At the DFT-HSE06 level, elpasolite Rb₂KScF₆ shows a computed smallest direct gap of 8.53 eV, a ρ_calc of 3.25 g/cm3 and a signed distance to the hull of all other phases (positive above) of 11 meV/atom. According to DFT-r2SCAN, cubic double perovskite Ba₂YbTaO₆ has a cell volume per atom of 15 Å^3/atom. In the lab, it shows a volume of 14.77 Å³/atom (diffraction). At the DFT-PBE level, Cu1 K1 O1 (I4/mmm, tetragonal) shows a cell volume per atom of 20 Å^3/atom. As measured, it has a volume of 19.82 Å³/atom (diffraction). According to HSE06 with spin-orbit coupling, rhombohedral LaWN₃ has a difference between the direct and fundamental band gaps (HSE06+SOC) of 0.25 eV and a SOC-induced band gap narrowing (HSE06) of 0.12 eV. At the DFT-r2SCAN level, Al1 Cu4 (P2₁3, cubic) shows a net spin moment of 0.0 μB per atom. According to r2SCAN+rVV10, Cu3Zn(OH)6Cl2 (R-3m) (remark: the magnetic order is undecided) has a net spin moment of 0.0 μB per atom. According to PBEsol+DMFT at 600 K, Br6 Ni2 Pd1 (C2/m, monoclinic) (double counting: following, kelvin: 600) has a magnetic-ion share of the DOS at whichever edge of that gap has the smaller share of 34 %. According to DFT-HSE06, Cs1 La1 S2 (P6₃/mmc, hexagonal) has a computed band gap of 3.5 eV. At the DFT-HSE06 level, Ba1 Se3 Ti1 (Cmc2₁, orthorhombic) shows a computed band gap of 0.1 eV. In experiments on Ba1 Se3 Ti1 (P31c), the band gap is 0.2 eV (lowest absorption edge in polarised infrared transmission). At the DFT-HSE06 level, O8 Rh2 Sb1 Ta1 (Imm2, orthorhombic) shows a computed band gap of 2.4 eV. At the DFT-r2SCAN level, Si (P4₁2₁2, tetragonal) (spin polarization neglected) shows a computed band gap of 1.4 eV. Experimentally, Si (diamond, Fd-3m) has a band gap of 1.11 eV (298 K). At the PBEsol+DMFT at 600 K, paramagnetic level, CaYRh2O6 (Amm2) (double counting: following, kelvin: 600) shows a computed paramagnetic-phase band gap from dynamical mean-field theory of 0.0 eV, a m*/m_band (DMFT) of 1.4, a linear specific-heat coefficient γ (DMFT, per f.u.) of 16.7 mJ/(mol K²), a maximum persistent local magnetic moment along one axis in the paramagnetic state (DMFT) of 0.3 μ_B and a largest single-axis instantaneous local moment from dynamical mean-field theory of 1.24 μ_B. At the r2SCAN+rVV10 level, Ag1 F7 W1 (R3, rhombohedral) shows a ρ_calc of 6.38 g/cm3, a signed distance to the hull of all other phases (positive above) of -10 meV/atom and a cohesive energy of 4.50 eV/atom. At the r2SCAN with spin-orbit coupling level, Bi1 Ca1 Pt1 (F4̄3m, cubic) shows an average spin splitting at the Fermi level (r2SCAN) of 116 meV. At the DFT-r2SCAN level, P4 Ru1 (C2/c, monoclinic) shows a ρ_calc of 4.73 g/cm3, a signed distance to the hull of all other phases (positive above) of 37 meV/atom and a cohesive energy of 4.46 eV/atom. As measured, P4 Ru1 (r (CdP4 type), P21/c) has a density of 4.86 g/cm³ (298 K, X-ray density). According to r2SCAN+U, paraelectric hexagonal MnScO₃ (remark: the magnetic order is undecided) has a maximum local magnetic moment of 3.21 μ_B and a volume magnetization μ0M of 0.00 T. Experiment gives MnScO3 (hexagonal, P63cm) an ordered moment of 4 μB (for Mn, 4.2 K, approximate). According to DFT-r2SCAN, Co2 Lu1 (I4₁/amd, tetragonal) has an E_f of -0.2 eV/atom. According to DFT-PBE, Ca1 Te2 U1 (P4/mmm, tetragonal) has a net spin moment of 0.0 μB per atom. At the DFT-r2SCAN level, Bi1 O6 Os1 Sr2 (C2/m, monoclinic) shows an E_f of -2.0 eV/atom. According to DFT-r2SCAN, Ba2 Ir1 Na1 O6 (Fm3̄m, cubic) has a computed band gap of 0.0 eV. At the r2SCAN+D4 level, Hf1 Mo1 O7 Te1 (R3, rhombohedral) shows a net spin moment of 0.0 μB per atom. According to r2SCAN+U, O2 V1 (P2₁/c, monoclinic) has a cell volume per atom of 11 Å^3/atom. As measured, it has a volume of 9.84 Å³/atom (diffraction). At the r2SCAN+rVV10 level, Ag1 Bi1 Te2 (P2/m, monoclinic) shows a cell volume per atom of 32 Å^3/atom. In the lab, Ag1 Bi1 Te2 (P-3m1) shows a volume of 29.89 Å³/atom (diffraction). At the DFT-PBE level, Ta5B6 (Cmmm) shows a bulk modulus K of 293 GPa.